First-principles data

PBE+D3(BJ) gives Pt3Ni2Ge2Si3 (Cmmm, orthorhombic) an E_form of -0.31 eV per atom.
MACE-MPA-0 (machine-learned potential) gives Sr7CaHf8O24 (Pm-3m) an E_form of -3.51 eV per atom.
PBEsol gives KGaHg2 (F-43m, cubic) an E_form of -0.02 eV per atom.
PBE gives BaSrNb2O6 (P4/mmm) an E_form of -2.86 eV per atom.
PW91 gives HgTe2I (Pmma, orthorhombic) (remark: doubtful: it includes the strain energy of another functional's geometry) an E_form of -0.09 eV per atom.
revPBE predicts that InGaAl2O6 (R3) has an E_form of -2.11 eV per atom.
PET-OMat-S (machine-learned potential) predicts that ZrCr2MoN4 (P3m1) (remark: not the ground state) has an E_form of -0.68 eV per atom.
PBEsol gives CoCu3 (Pmm2, orthorhombic) an E_form of 0.14 eV per atom.
Experimentally, ZrS2 (P-3m1) has a formation enthalpy of -135.3 kcal/mol (298 K). TPSS predicts that ZrS2 (Fd-3m, cubic) (remark: doubtful: it includes the strain energy of another functional's geometry) has an E_form of -1.58 eV per atom.
PBEsol predicts that Na3W4O12 (Im-3m) has an E_form of -2.22 eV per atom.
PET-OMat-S (machine-learned potential) predicts that CoPtSi2 (P4mm, tetragonal) has an E_form of -0.49 eV per atom.
PBEsol gives BiNbTe4 (P2_1/m, monoclinic) an E_form of -0.19 eV per atom.
SevenNet-0 (machine-learned potential) predicts that BaSrTi2O6 (I4mm) has an E_form of -3.15 eV per atom.
SevenNet-l3i5 (machine-learned potential) gives IrCu2Al (Cmmm, orthorhombic) an E_form of -0.18 eV per atom.
PBEsol predicts that B12PbSn (P4/mmm, tetragonal) (remark: doubtful: it includes the strain energy of another functional's geometry) has an E_form of 0.17 eV per atom.
r²SCAN gives MgAl2CGe (P3m1, trigonal) (remark: doubtful: it includes the strain energy of another functional's geometry) an E_form of 0.09 eV per atom.
As measured, SiC (P63mc) has a formation enthalpy of -66.6 kJ/mol, or -0.345 eV/atom (4H). LDA predicts that 4H-SiC (P63mc) (started as P63mc) has an E_form of -0.27 eV per atom.
PBE gives LaCu2PS2 (I4/mmm) an E_form of -0.50 eV per atom.
Experiment gives KNbO3 (Amm2) a formation enthalpy of -1336 kJ/mol (orthorhombic perovskite, powder, 298 K, oxide melt solution calorimetry with thermochemical cycle). PBEsol predicts that orthorhombic perovskite KNbO3 has an E_form of -2.65 eV per atom.
PBE+U predicts that CsMnPO4 (Pnma, orthorhombic) has an E_form of -2.60 eV per atom.
PBEsol predicts that ordered Mg0.75Zn0.25O (R-3m, rhombohedral) has an E_form of -2.43 eV per atom.
MACE-MPA-0 (machine-learned potential) gives Ca4AsBiO (I4mm, tetragonal) an E_form of -1.66 eV per atom.
LDA gives ordered Zr0.25Ti0.75N (C2/m, monoclinic) (remark: doubtful: it includes the strain energy of another functional's geometry) an E_form of -2.13 eV per atom.
PBEsol predicts that HgMgSeTe (P4/mmm, tetragonal) has an E_form of -0.53 eV per atom.
r²SCAN predicts that SrCaMn2O6 (P4/mmm) (remark: not the ground state; doubtful: it includes the strain energy of another functional's geometry) has an E_form of -2.57 eV per atom.
PBE+D3(BJ) predicts that Tl4Ga4S3Se5 (P3m1, trigonal) has an E_form of -0.36 eV per atom.
PET-OMAD-S (machine-learned potential) predicts that GeBiGaSe4 (I-4m2) has an E_form of -0.21 eV per atom.
PBE predicts that Ba3ZrTi2O9 (Amm2, orthorhombic) has an E_form of -3.15 eV per atom.
PBEsol gives In2Ga2Sb3As (Pmm2, orthorhombic) an E_form of -0.11 eV per atom.
PET-OMat-S (machine-learned potential) predicts that GeSn2N4 (Pm, monoclinic) has an E_form of 0.20 eV per atom.
PET-OMAD-S (machine-learned potential) gives Cd3S2Te (P3m1, trigonal) an E_form of -0.51 eV per atom.
MACE-MPA-0 (machine-learned potential) predicts that CuMn7C2 (P4/mmm, tetragonal) has an E_form of 0.07 eV per atom.